[r²SCAN+D3(BJ)-ATM] Rh2ZnPdBi8 (Cmmm): density of states within about 0.4 eV of the Fermi level = 0.390 states/eV per atom, energy relative to the I4/mmm order = 5.020 meV/atom
[LAK] niobium molybdenum chromium nitride (NbMo2CrN4) (P3m1), P3m1-type order, 9% pairs of dissimilar atoms: density of states within about 0.4 eV of the Fermi level = 0.547 states/eV per atom
[optB86b-vdW+U+SOC] intermetallic Pu3Al (P4mm): density of states within about 0.4 eV of the Fermi level = 2.375 states/eV per atom, largest spin moment on one atom = 3.170 μB, largest orbital moment on one atom, in size = 1.467 μB
[r²SCAN+rVV10] Ga2AlN2P (P63mc), -3% uniaxial strain along [1-100]: density of states within about 0.4 eV of the Fermi level = 0.054 states/eV per atom, energy relative to the unstrained cell = 7.539 meV/atom, uniaxial stress, positive in tension = -5.738 GPa
[r²SCAN+D3(BJ)] ordered HfTaS2.5Se1.5 (P3m1): density of states within about 0.4 eV of the Fermi level = 0.330 states/eV per atom
[WC] IrMn (P4/mmm), +3.6% shear strain between [110] and [001]: density of states within about 0.4 eV of the Fermi level = 0.977 states/eV per atom, largest spin moment on one atom = 1.961 μB
[TM] MnN (I4/mmm), +1% biaxial strain in the (001) plane: density of states within about 0.4 eV of the Fermi level = 0.384 states/eV per atom, largest spin moment on one atom = 3.270 μB, energy relative to the unstrained cell = 2.626 meV/atom, mean in-plane stress, positive in tension = 2.582 GPa [measured: unstrained MnN (θ, tetragonally distorted rocksalt, I4/mmm): ordered moment = 3.3 μB (for Mn, 298 K, neutron powder diffraction)]
[DFT-HSE06] Mn4FeRu3Ni4In4 (P-43m): density of states within about 0.4 eV of the Fermi level = 0.426 states/eV per atom, spin polarisation near the Fermi level = -23.66 %, largest spin moment on one atom = 4.203 μB
[HISS] intermetallic TaV2Rh3Ni6 (C2/m): density of states within about 0.4 eV of the Fermi level = 0.369 states/eV per atom
[DFT-PBEsol] intermetallic LaMnAl6 (P4/mmm), nonmagnetic calculation: density of states within about 0.4 eV of the Fermi level = 0.791 states/eV per atom, energy relative to the ferromagnetic start = 239.1 meV per Mn atom
[r²SCAN+rVV10] HfTi4Se10 (P-3m1): density of states within about 0.4 eV of the Fermi level = 0.276 states/eV per atom
[DFT-PBEsol] intermetallic V3Ta4 (R-3): density of states within about 0.4 eV of the Fermi level = 1.515 states/eV per atom
[DFT-PBEsol] intermetallic Ir6Cu3AlIn2 (C2/m), lattice parameters set to Ag6Cu3AlIn2 values: density of states within about 0.4 eV of the Fermi level = 1.088 states/eV per atom
[DFT-PBEsol] iridium aluminum oxide (IrAlO4) (I41md): density of states within about 0.4 eV of the Fermi level = 0.336 states/eV per atom
[DFT (LDA)] intermetallic Fe2ZnAl (I4/mmm), ferromagnetic configuration: density of states within about 0.4 eV of the Fermi level = 0.816 states/eV per atom, spin polarisation near the Fermi level = -53.02 %, largest spin moment on one atom = 2.171 μB
[DFT-PBEsol] ordered Ge2.5Si1.5C3 (Cm), ε_biax = -2% in the (001) plane: density of states within about 0.4 eV of the Fermi level = 0.113 states/eV per atom, mean in-plane stress, positive in tension = -6.240 GPa
[DFT-r2SCAN] zirconium niobium vanadium nitride (ZrNb2VN4) (P2/m), ↑↓↑↓ spin stacking of (010) planes: density of states within about 0.4 eV of the Fermi level = 0.470 states/eV per atom, largest spin moment on one atom = 1.937 μB, energy relative to the ferromagnetic start = 38.40 meV per V atom
[DFT-PBEsol] intermetallic FeNi12Ag3 (P4/mmm): density of states within about 0.4 eV of the Fermi level = 1.326 states/eV per atom, spin polarisation near the Fermi level = -49.52 %, shear modulus (Hill average) = 84.50 GPa, Young's modulus (Hill average) = 222.1 GPa, elastic constant C11 = 267.7 GPa, elastic constant C12 = 167.2 GPa
[DFT (LDA)] In5GaN5As (Cm): density of states within about 0.4 eV of the Fermi level = 0.072 states/eV per atom
[DFT-PBEsol] intermetallic Nb15V (Cmmm), +2.25% [001]/[100] shear strain: density of states within about 0.4 eV of the Fermi level = 1.397 states/eV per atom, shear stress = 0.473 GPa
[N12] TiNb3SSe7 (P3m1): density of states within about 0.4 eV of the Fermi level = 0.518 states/eV per atom
[DFT (LDA)] lead gold zinc phosphide (Pb3Au2Zn2P4) (P-3m1): density of states within about 0.4 eV of the Fermi level = 0.210 states/eV per atom
[DFT-PBEsol] manganese cobalt silicide (Mn2Co3Si) (Cmmm): density of states within about 0.4 eV of the Fermi level = 0.584 states/eV per atom, spin polarisation near the Fermi level = 68.88 %, largest spin moment on one atom = 2.902 μB
[DFT-PBEsol] IrNi7Ge4 (P-3m1): density of states within about 0.4 eV of the Fermi level = 0.550 states/eV per atom
[BEEF-vdW] ordered Hf0.5Ti0.5NiCuIn (P-4m2), P-4m2-type order, 67% pairs of dissimilar atoms: density of states within about 0.4 eV of the Fermi level = 0.828 states/eV per atom
[AM05] ordered Ba0.5Sr1.5Cd2Bi2S (Amm2), under 3 GPa (remark: doubtful): density of states within about 0.4 eV of the Fermi level = 0.314 states/eV per atom
[DFT-PBEsol] MnCoGe (Pnma), +2.25% shear strain between [100] and [001]: density of states within about 0.4 eV of the Fermi level = 0.619 states/eV per atom, spin polarisation near the Fermi level = -31.64 %, largest spin moment on one atom = 2.980 μB, energy relative to the unstrained cell = 1.325 meV/atom, shear stress = 1.512 GPa [measured: unstrained MnCoGe (Pnma): ordered moment = 3.54 μB (for Mn, 1.2 K, neutron powder diffraction)]
[OFR2] La2SbSe (Fd-3m), ε_biax = +2.4% in the (001) plane (remark: doubtful: differences from other cells or methods may come from unequal k-meshes, smearings or other settings): density of states within about 0.4 eV of the Fermi level = 0.518 states/eV per atom
[DFT-r2SCAN] cobalt nickel selenide (Co5NiSe8) (F-43m), lattice parameters set to Co5NiS8 values: density of states within about 0.4 eV of the Fermi level = 0.449 states/eV per atom
[rMS-RPBEl] intermetallic Ti6NbAl5 (Cmmm), ε_biax = +1.6% in the (010) plane: density of states within about 0.4 eV of the Fermi level = 0.829 states/eV per atom
[DFT-PBEsol] intermetallic V6Cr2Mo3In (Immm), under 12 GPa: density of states within about 0.4 eV of the Fermi level = 0.770 states/eV per atom
[DFT (LDA)] intermetallic MoAg7 (I4/mmm) (remark: not the ground state): density of states within about 0.4 eV of the Fermi level = 0.673 states/eV per atom, largest spin moment on one atom = 2.313 μB